Task: estimate the DFT-PBE result for alpha-alane (AlH3) (uniaxial [0001] strain of -1%).
Answer: volume 9 Å3/atom
Experiment gives unstrained AlH3 (Pnnm) a volume of 9.52 Å³/atom (293 K, diffraction).

Task: estimate the DFT-PBE result for orthorhombic Sr2InSbS6 (space group Pmm2, #25) (remark: doubtful: it includes the strain energy of another functional's geometry).
Answer: formation energy -0.9 eV atom⁻¹

Task: estimate the DFT-PBE result for cubic RbO4Cl (space group F-43m, #216).
Answer: calculated lowest direct band-gap energy E_dir 5.203 eV

Q: What does DFT-PBEsol give for tetragonal Sr2VMnO6 (space group P4/mmm, #123)?
A: The calculated E_gap is 0.0 eV.

Q: What does vdW-DF give for 2H-LiNbS2?
A: The volume is 17 Å3/atom.
Experiment gives it a volume of 15.49 Å³/atom (diffraction).

Task: estimate the DFT-PBE result for tetragonal MnWAl2 (space group P4/mmm, #123) (keeping the MnFeAl2 lattice).
Answer: mean nearest-neighbour distance 2.531 angstrom and W-site bond length averaged over the 8 nearest neighbours 2.531 angstrom

Q: What does DFT-r2SCAN give for tetragonal Ba3ZrTi2O9 (space group P4/mmm, #123) (shear strain of +4.5% between the [100] and [001] directions)?
A: The calculated lowest direct band-gap energy E_dir is 2.197 eV.

Task: estimate the DFT-PBEsol result for rhombohedral LaY3O6 (space group R32, #155) (ordered R3 structure with 38% unlike-atom pairs).
Answer: volume 15 Å3/atom